Calculated properties

## IrSbTe [P2_13]
HSE06 results
calculated max. energy gap near EF: 1.261 eV
calculated E_LUMO − E_HOMO: 1.261 eV

## ordered GaP0.75Sb0.25 [Amm2], Ge_P center (site 1 of 2), 8.33% Ge doping
HSE06 results
calculated max. energy gap near EF: 0.546 eV
calculated E_LUMO − E_HOMO: 0.000 eV

## CdZn3O4 [Pmm2]
HSE06 results
calculated max. energy gap near EF: 1.831 eV
calculated E_LUMO − E_HOMO: 1.831 eV
measured: CdZn3O4 (alloy, P63mc): band gap 2.46 eV (film, near-band-edge luminescence)

## bismuth oxyselenide [I4/mmm], S_Se center, 1-in-5 replacement
mTASK results
calculated max. energy gap near EF: 1.562 eV
calculated E_LUMO − E_HOMO: 1.562 eV

## Se2S [P21], Cl substituting for Se (site 2 of 2), 1 in 24
evGW0@r2SCAN results
calculated max. energy gap near EF: 1.342 eV
calculated E_LUMO − E_HOMO: 1.267 eV

## Sc2ZnO4 [R3m]
r2SCANh results
calculated max. energy gap near EF: 5.003 eV
calculated E_LUMO − E_HOMO: 5.003 eV

## Li3IrO4 [P-1]
GW (G0W0 from r2SCAN) results
remark: doubtful
calculated max. energy gap near EF: 2.009 eV

## beta-Y2Si2O7 [C2/m]
BLYP results
calculated max. energy gap near EF: 5.016 eV
calculated E_LUMO − E_HOMO: 5.016 eV

## chalcopyrite CuInSe2 [I-42d], W substituting for Cu, 10% W
HSE06 results
calculated max. energy gap near EF: 0.661 eV
calculated E_LUMO − E_HOMO: 0.000 eV
measured: undoped CuInSe2 (chalcopyrite, I-42d): band gap 1.02 eV (approximate)

## B1 yttrium nitride, Pb_Y center, 1-in-16 replacement
HSE06 results
calculated max. energy gap near EF: 0.275 eV
calculated E_LUMO − E_HOMO: 0.000 eV
measured: undoped YN (Fm-3m): band gap 1.5 eV

## Al4PAs3 [P-4m2], Be substituting for Al (next to 4 As), 1 in 16
r2SCAN+rVV10 results
calculated max. energy gap near EF: 1.526 eV
calculated E_LUMO − E_HOMO: 0.000 eV

## Li2CoSnS4 [Pc], neutral Sn vacancy, 32-atom cell
r2SCAN0 results
calculated max. energy gap near EF: 2.169 eV
calculated E_LUMO − E_HOMO: 2.169 eV
total spin magnetic moment of the cell: 16 Bohr magnetons
largest on-site spin moment: 2.733 Bohr magnetons
measured: undoped Li2CoSnS4 (monoclinic, Pc): band gap 2.42 eV

## In3Ga3Al2N8 [C222], B_Al center, 25% B doping
DSH results
calculated max. energy gap near EF: 2.547 eV
calculated E_LUMO − E_HOMO: 2.547 eV

## fergusonite lanthanum niobate, Ir_Nb center, 1-in-4 replacement
DD-RSH-CAM results
calculated max. energy gap near EF: 2.960 eV
calculated E_LUMO − E_HOMO: 2.960 eV
total spin magnetic moment of the cell: 2 Bohr magnetons
largest on-site spin moment: 1.249 Bohr magnetons
measured: LaNbO4 (C2/c): optical gap 4.35 eV (from a fit that allows for excitons, at an unstated temperature, by diffuse reflectance, on a powder)

## rock-salt magnesium selenide, Si_Se center, 1-in-27 replacement
DD-r2SCANH results
remark: doubtful
calculated max. energy gap near EF: 1.022 eV
calculated E_LUMO − E_HOMO: 1.022 eV
measured: undoped MgSe (zincblende, F-43m): band gap 4.0 eV

## CsAgBr2Cl [I4/mmm], I_Cl center, 1-in-6 replacement
r²SCAN results
calculated max. energy gap near EF: 2.265 eV
calculated E_LUMO − E_HOMO: 0.000 eV

## Pb7S2Se2Te3 [C2/m], neutral Te_Se center, 42-atom supercell
HSE06 results
calculated max. energy gap near EF: 0.862 eV
calculated E_LUMO − E_HOMO: 0.862 eV

## CrAlSe3 [Cmc2_1]
rVV10 results
calculated max. energy gap near EF: 0.617 eV
calculated E_LUMO − E_HOMO: 0.617 eV

## ordered Ge0.125Si0.875 [Pmn2_1], P_Ge center, 1-in-4 replacement
HSE06 results
calculated max. energy gap near EF: 0.980 eV
calculated E_LUMO − E_HOMO: 0.000 eV

## RbSc5Te8 [C2/m], neutral Te vacancy (site 1 of 4), 28-atom cell
HSE06 results
remark: doubtful: the k-mesh, or the interpolation on it, may be too coarse
calculated max. energy gap near EF: 0.741 eV
total spin magnetic moment of the cell: 2 Bohr magnetons
largest on-site spin moment: 0.201 Bohr magnetons

## ordered Sr0.75Ca0.25O [Cmmm], P_O center (next to 2 Ca and 4 Sr), 1-in-16 replacement
HSE06 results
calculated max. energy gap near EF: 1.914 eV
calculated E_LUMO − E_HOMO: 1.218 eV
total spin magnetic moment of the cell: 1 Bohr magnetons
largest on-site spin moment: 0.586 Bohr magnetons

## Sr2GeO4 [P21/m]
AM05 results
calculated max. energy gap near EF: 3.720 eV
calculated E_LUMO − E_HOMO: 3.720 eV

## K2TaNbO6 [Cm]
PBEsol results
calculated max. energy gap near EF: 2.075 eV
calculated E_LUMO − E_HOMO: 2.075 eV
measured: KTa0.5Nb0.5O3 (alloy): band gap 3.6 eV

## InAl2BP4 [Cm]
r²SCAN results
calculated max. energy gap near EF: 0.753 eV
calculated E_LUMO − E_HOMO: 0.753 eV

## LiCa4B3N6 [Im-3m], neutral V_B center, 28-atom supercell
WC results
calculated max. energy gap near EF: 1.449 eV
calculated E_LUMO − E_HOMO: 0.000 eV

## molybdenum trioxide [Pnna], N_O center (next to 1 Mo), 1-in-24 replacement
revM06 results
calculated max. energy gap near EF: 3.515 eV
calculated E_LUMO − E_HOMO: 3.515 eV
total spin magnetic moment of the cell: 1 Bohr magnetons
largest on-site spin moment: 0.571 Bohr magnetons
measured: undoped MoO3 (orthorhombic alpha-MoO3, Pnma): band gap 3.2 eV

## Mg2CrCo3S8 [R-3m]
HSE06 results
remark: not the ground state
calculated max. energy gap near EF: 1.856 eV
calculated E_LUMO − E_HOMO: 1.856 eV
largest on-site spin moment: 2.913 Bohr magnetons

## Pb5SnS3Se3 [P3m1], Sb_S center (site 1 of 3), 1-in-9 replacement
M06-SX results
calculated max. energy gap near EF: 0.324 eV
largest on-site spin moment: 0.130 Bohr magnetons

## Sr3AsClBr2 [P4/mmm], S_Br center, 1-in-8 replacement
HSE06 results
calculated max. energy gap near EF: 2.400 eV
calculated E_LUMO − E_HOMO: 0.000 eV

## LiBr [P42/mnm], Se substituting for Br, 1 in 16
BEEF-vdW results
calculated max. energy gap near EF: 3.735 eV
calculated E_LUMO − E_HOMO: 0.630 eV
measured: undoped LiBr (NaCl structure, Fm-3m): band gap 7.95 eV

## CsCuS [Cmcm], Se substituting for S, 1 in 12
r2SCAN+rVV10 results
calculated max. energy gap near EF: 1.690 eV
calculated E_LUMO − E_HOMO: 1.690 eV

## FePSe [P21/c], neutral Fe vacancy, 48-atom cell
HSE06 results
calculated max. energy gap near EF: 0.789 eV